DFT results

Formula & Space group & Case & expt. & Theory & Remark & Result \\
\hline
LiAl3 & P63/mmc & - & - & rSCAN & doubtful & density of states within about 0.2 eV of the Fermi level 0.335 states/eV per atom \\
HfSeTe & P2/m & - & - & vdW-DF-cx & - & volume 27.0 Å³ per atom \\
TiW & Cmmm & - & - & r²SCAN & without LO-TO splitting & top optical phonon 238 cm⁻¹ \\
GeBiSb$_{3}$S$_{7}$ & P3m1 & - & - & rVV10 & - & lattice constant a 3.983 Å; lattice constant c 21.67 Å; density 4.861 g/cm³; mean distance to the nearest neighbour 2.751 Å; shortest distance from Sb to its first shell of neighbours 2.705 Å; longest distance from Sb to its first shell of neighbours 2.958 Å \\
SnNi$_{3}$PbS$_{2}$ & R$\bar{3}$m & (0001)-plane biaxial strain: +1.2% & - & SevenNet-l3i5 (machine-learned potential) & - & volume 17.6 Å³ per atom \\
ordered Sc$_{0.5}$In$_{0.5}$N & Cm & - & - & SevenNet-0 (machine-learned potential) & - & bulk modulus 133 GPa \\
Al$_{5}$InP$_{6}$ & Cm & ε = -3% along [010], all other strain components zero & - & GGA-PBE & - & hole mass (harmonic mean over directions) 0.413 m_e \\
LiScN2F2 & P21/c & - & - & GGA-PBE & - & density of states within about 0.4 eV of the Fermi level 0.411 states/eV per atom \\
SiO$_{2}$ & P6$_{4}$22 & -1% uniaxial strain parallel to [11$\bar{2}$0] & unstrained SiO2 (P6222): volume 13.23 Å³/atom (diffraction) & Tersoff (force field) & - & volume 14.2 Å³ per atom \\
MnNaO$_{2}$ & P$\bar{1}$ & ε = +1% along [001], all other strain components zero & - & PBE+U & - & net moment 0.00 μB per atom \\
Mn$_{2}$Te$_{3}$ & R$\bar{3}$c & (0001) in-plane biaxial strain of +1.6%, no out-of-plane cell relaxation & - & r²SCAN & - & density of states within about 0.2 eV of the Fermi level 0.583 states/eV per atom; largest spin moment on one atom 3.611 μB \\
ordered Hf$_{0.2}$Ti$_{0.8}$N & I4/m & -0.8% uniaxial strain parallel to [100] & - & GGA-PBE & - & volume 10.0 Å³ per atom \\
VSe2 & P-3m1 & - & - & r2SCAN+rVV10 & not the ground state & density of states within about 0.2 eV of the Fermi level 0.478 states/eV per atom; mean Fermi velocity 1.919 10⁵ m/s; spin polarisation near the Fermi level 82.28 %; largest spin moment on one atom 1.329 μB \\
B20 MnSi & - & +1.6% uniaxial strain parallel to [111] & unstrained MnSi (P213): a = 4.56 Å, density 5.85 g/cm³ (X-ray) & DFT-LDA & - & lattice constant a 4.449 Å; density 6.264 g/cm³; mean distance to the nearest neighbour 2.250 Å; shortest distance from Mn to its first shell of neighbours 2.243 Å; longest distance from Mn to its first shell of neighbours 2.760 Å; mean transverse strain -0.325 % \\
Au & I4/mmm & - & Au (Fm-3m): volume 16.88 Å³/atom (293 K, diffraction) & PET-OMat-S (machine-learned potential) & - & volume 18.0 Å³ per atom \\
Fe$_{2}$K$_{2}$O$_{3}$F$_{2}$ & C2/m & - & - & PBE+U & - & largest spin moment on one atom 4.180 μB \\
In$_{5}$BN$_{6}$ & P31m & - & - & GGA-PBEsol & - & computed band gap 0.21 eV \\
Li3BiSe3 & R3c & - & - & GGA-PBEsol & - & hole mass (harmonic mean over directions) 0.711 m_e; shear modulus (Hill average) 13.91 GPa; Young's modulus (Hill average) 34.71 GPa; elastic constant C11 46.21 GPa; elastic constant C12 19.17 GPa \\
NiO & - & atomically thin sheet, -2% in-plane biaxial strain & - & GGA-PBE & doubtful & lowest optical phonon at the zone centre (negative if imaginary) 175.3 cm⁻¹ \\
body-centered tetragonal ZnO & - & - & - & DFT-LDA & doubtful: it includes the strain energy of another functional's geometry & energy relative to the wurtzite structure 37.36 meV/atom \\
NiPdSi$_{2}$ & P2$_{1}$/m & (001)-plane biaxial strain: -1.5% & - & WC & - & volume 13.2 Å³ per atom \\
alpha-SnO & - & - & volume 17.48 Å³/atom (diffraction) & vdW-DF-cx & - & volume 17.9 Å³ per atom \\
SnCoLi$_{2}$S$_{4}$ & Fmm2 & - & - & MACE-MPA-0 (machine-learned potential) & - & shear modulus (Hill average) 16.49 GPa; Young's modulus (Hill average) 43.20 GPa; highest zone-centre vibration of the computed cell 382.5 cm⁻¹; Poisson's ratio (Hill average) 0.310; longitudinal speed of sound in a polycrystal 4.358 km/s; transverse speed of sound in a polycrystal 2.288 km/s \\
shandite-type Sn$_{2}$Ni$_{3}$S$_{2}$ & R$\bar{3}$m & - & - & GGA-PBEsol & - & density of states within about 0.2 eV of the Fermi level 0.504 states/eV per atom \\
Sr2ZrSnO6 & I4/m & +2% biaxial strain in the (110) plane & - & PET-OMat-S (machine-learned potential) & - & volume 14.4 Å³ per atom \\
Li$_{2}$SbBiO$_{6}$ & R3 & - & - & AM05 & - & hole mass (harmonic mean over directions) 3.490 m_e \\
Mo$_{3}$TiN$_{2}$ & Imm2 & +0.75% [010]/[100] shear strain & - & r²SCAN & - & density of states within about 0.2 eV of the Fermi level 0.339 states/eV per atom; energy relative to the unstrained cell 0.367 meV/atom; shear stress 1.329 GPa \\
ordered Sc$_{0.5}$Al$_{0.5}$N & P3m1 & fixed GaAlN$_{2}$ cell & - & DFT-LDA & - & computed smallest direct gap 2.914 eV \\
IrSb$_{3}$ & Im$\bar{3}$ & - & bulk modulus 105 GPa (skutterudite) & GGA-PBEsol & - & bulk modulus 109 GPa \\
SnSi3Ge4 & R3m & -1.2% biaxial strain in the (10-10) plane & - & GFN1-xTB (tight binding) & - & volume 23.9 Å³ per atom \\
ordered Mg$_{0.125}$Zn$_{0.875}$O & R3m & (10$\bar{1}$0)-plane biaxial strain: -0.5% & - & DFT-LDA & - & mean electron mass 0.14 electron masses \\
PrN & Fm$\bar{3}$m & (001)-plane biaxial strain: +1% & - & HSE & doubtful: the cells may be in different spin or electronic states, so their differences needn't come from the stated change & largest spin moment on one atom 1.868 μB \\